Q: What does r2SCAN give for LuIn3O6 (R3)?
A: The ρ_calc is 7.87 g/cm^3, the energy above the convex hull of competing phases is 39 meV atom⁻¹ and the cohesive energy per atom is 5.17 eV per atom.

Task: estimate the HSE06 result for orthorhombic Ga2Se3.
Answer: calculated smallest direct band-gap energy E_g,dir 1.71 eV and calculated E_g^SOC 1.59 eV
Experimentally, Ga2Se3 (phase not stated) has a band gap of 2.0 eV. Experimentally, Ga2Se3 (α, sphalerite, F-43m) has a smallest direct gap of 2.1 eV.

Q: What does r2SCAN give for LuMnB2 (Pnma)?
A: The ρ_calc is 9.01 g/cm^3, the energy above the convex hull of competing phases is 49 meV atom⁻¹, the cohesive energy per atom is 5.53 eV per atom and the electronic DOS g(E_F) is 0.17 per eV per atom.

Q: What does r2SCAN give for Ca6In2O (Fm-3m) (remark: the magnetic order is undecided)?
A: The net spin moment is 0.20 μB per atom.

Q: What does r2SCAN give for a Na3LiMo6Se8(11-20) slab (R-3)?
A: The specific surface energy is 0.34 J/m².

Task: estimate the r2SCAN result for a TiNi2Pt10Zn3(101) slab (P4/mmm) (remark: on the TiNiPt5Zn side of (101), with the saddle 0.65 eV below the gas).
Answer: ΔE‡_diss from H2O(g) (r²SCAN) 0.00 eV

Task: estimate the HSE06 result for K2Zn2HfSeS4 (C2/c).
Answer: calculated bandgap 1.38 eV

Q: What does r²SCAN+rVV10 give for a W3Te4Se2(001) slab (C2/c)?
A: The specific surface energy is 0.19 J/m².

Task: estimate the r²SCAN+rVV10 result for a β-NaFeO2-type LiInSe2(010) slab.
Answer: ionisation energy 6.24 eV

Task: estimate the r2SCAN result for Y2Po3 (Fddd).
Answer: formation energy per atom -1.38 eV per atom

Task: estimate the the study of a defect (r²SCAN+rVV10, against HSE06's band edges) result for P on S's site in TlLaS2 (R-3m).
Answer: defect formation energy for a midgap Fermi level, minimized over the allowed atomic chemical potentials 0.81 eV

Task: estimate the r2SCAN result for an AgGaAl2C(0001) slab (R-3m).
Answer: specific surface energy 0.82 J/m²

Q: What does PBEsol give for NiPt3Sn4 (P-3m1)?
A: The calculated bandgap is 0.00 eV.

Q: What does r²SCAN+rVV10 give for RbClO4 (P6222)?
A: The V/N is 21.8 Å3/atom.
In experiments on RbClO4 (Pnma), the volume is 16.82 Å³/atom (diffraction).

Task: estimate the r2SCAN result for the (001) surface of MgWO4 (P-1).
Answer: specific surface energy 0.56 J/m²

Q: What does r²SCAN+rVV10 give for TlAsO2 (Pbcm)?
A: The net spin moment is 0.00 μB per atom.